{"compound": "SnSi3O8", "space_group": "C2", "system": "-1.5% biaxial strain in the (001) plane", "method": "GGA-PBEsol", "cell volume per atom [Å³ per atom]": 15}
{"compound": "Ce2MnN2Cl2", "space_group": "I4/mmm", "system": "+3% uniaxial strain along [001]", "method": "GGA-PBEsol", "cell volume per atom [Å³ per atom]": 16}
{"compound": "Pd2Au3Bi2Si3", "space_group": "P2/m", "method": "GGA-PBEsol", "cell volume per atom [Å³ per atom]": 19}
{"compound": "GeSi2O6", "space_group": "C2", "method": "r²SCAN", "cell volume per atom [Å³ per atom]": 13}
{"compound": "beta-tridymite SiO2", "space_group": "P63/mmc", "system": "+0.8% biaxial strain in the (10-10) plane", "experiment": "unstrained SiO2 (P63/mmc): volume = 15.23 Å³/atom (diffraction)", "method": "BKS (force field)", "cell volume per atom [Å³ per atom]": 17}
{"compound": "hexagonal GaTe", "space_group": "P63/mmc", "experiment": "GaTe (C2/m): volume = 29.94 Å³/atom (diffraction)", "method": "r2SCAN+D4", "cell volume per atom [Å³ per atom]": 31}
{"compound": "Hf2Ti3N5", "space_group": "Immm", "method": "GGA-PBE", "cell volume per atom [Å³ per atom]": 10}
{"compound": "InS", "space_group": "C2/m", "system": "+1% biaxial strain in the (001) plane", "experiment": "unstrained InS (Pnnm): volume = 23.29 Å³/atom (diffraction)", "method": "PET-MAD-S 1.6+D3(BJ) (machine-learned potential)", "cell volume per atom [Å³ per atom]": 23}
{"compound": "cubic Laves phase YAl2", "system": "at 1 GPa", "method": "MACE-MPA-0 (machine-learned potential)", "cell volume per atom [Å³ per atom]": 20}
{"compound": "ScY2AlO6", "space_group": "R3", "method": "GGA-PBEsol", "cell volume per atom [Å³ per atom]": 12}
{"compound": "Sr2HfTiO6", "space_group": "I4/m", "system": "-1.5% biaxial strain in the (001) plane", "method": "SevenNet-l3i5+D3(BJ) (machine-learned potential)", "cell volume per atom [Å³ per atom]": 13}
{"compound": "Ba2RuNbO6", "space_group": "Pmmm", "method": "SevenNet-0 (machine-learned potential)", "cell volume per atom [Å³ per atom]": 14}
{"compound": "AuGaTe2", "space_group": "R-3m", "system": "at 1 GPa", "method": "GGA-PBE", "cell volume per atom [Å³ per atom]": 25}
{"compound": "ScPb2TaO6", "space_group": "Amm2", "method": "r²SCAN", "cell volume per atom [Å³ per atom]": 14}
{"compound": "CsNbF6", "space_group": "R-3", "system": "-1% uniaxial strain along [0001]", "experiment": "unstrained CsNbF6 (R-3): volume = 18.22 Å³/atom (diffraction)", "method": "GGA-PBEsol", "cell volume per atom [Å³ per atom]": 19}
{"compound": "D022 TiAl3", "space_group": "I4/mmm", "method": "r²SCAN", "cell volume per atom [Å³ per atom]": 16}